Computed values

According to DFT-PBE, ordered CdS₀.₂₅Te₀.₇₅ (Pm, No. 6) has an atomic volume of 32.0 Å^3/atom.

According to PET-OMat-S (machine-learned potential), MnFePtNi (Pmmm, No. 47) (-1.2% biaxial strain in the (001) plane) has an atomic volume of 11.8 Å^3/atom.

According to PBE+D3, LuNaSSe (I41md) has an atomic volume of 22.3 Å^3/atom.

At the DFT-PBEsol level, vanadium dioxide (I4/mmm, No. 139) (+1% uniaxial strain along [001]) shows an atomic volume of 23.1 Å^3/atom. As measured, unstrained VO2 (P21/c) has a volume of 9.84 Å³/atom (diffraction).

At the revPBE level, GeHfO₄ (Cmmm, No. 65) shows an atomic volume of 11.6 Å^3/atom. In experiments on GeHfO4 (I41/a), the volume is 10.34 Å³/atom (diffraction).

At the PBE+U level, Ba2FeF6 (Cmce) shows an atomic volume of 16.0 Å^3/atom.

At the DFT-PBE level, Cs2IBr (P4/mmm) shows an atomic volume of 46.4 Å^3/atom.

According to GFN1-xTB (tight binding), PdNi₃Si₄ (Pmc2₁, No. 26) (remark: doubtful: it relaxed to a cell whose proportions differ from the given one's by over 8%) has an atomic volume of 14.4 Å^3/atom.

According to DFT (LDA), α-GeTe (R3m) has an atomic volume of 25.5 Å^3/atom. When GeTe (Fm-3m) is measured, the volume is 26.81 Å³/atom (diffraction).

According to PBE+D3(BJ), CuInCl₄ (R3̄m, No. 166) has an atomic volume of 22.7 Å^3/atom.

According to DFT (LDA), Mo3Sb7 (Im-3m) has an atomic volume of 21.4 Å^3/atom.

At the PET-OMat-S (machine-learned potential) level, HfNb₂CN₂ (P3̄m1, No. 164) shows an atomic volume of 11.5 Å^3/atom.

According to DFT-PBE, wurtzite InSb (P63mc) (+1% biaxial strain in the (10-10) plane) has an atomic volume of 37.0 Å^3/atom. Experiment gives unstrained InSb (F-43m) a volume of 34.12 Å³/atom (diffraction).

According to PBE+D3(BJ), gallium(II) sulfide (R3̄m, No. 166) has an atomic volume of 21.6 Å^3/atom. When GaS (P63/mmc) is measured, the volume is 21.57 Å³/atom (diffraction).

According to PET-MAD-S 1.6 (machine-learned potential), indium fluoride (R3̄c, No. 167) (started as R-3c) has an atomic volume of 14.5 Å^3/atom. As measured, it has a volume of 15.19 Å³/atom (diffraction).

According to PET-OMat-S+D3(BJ) (machine-learned potential), ordered CdSe₀.₅Te₀.₅ (R3m, No. 160) (-3% biaxial strain in the (0001) plane) has an atomic volume of 30.5 Å^3/atom.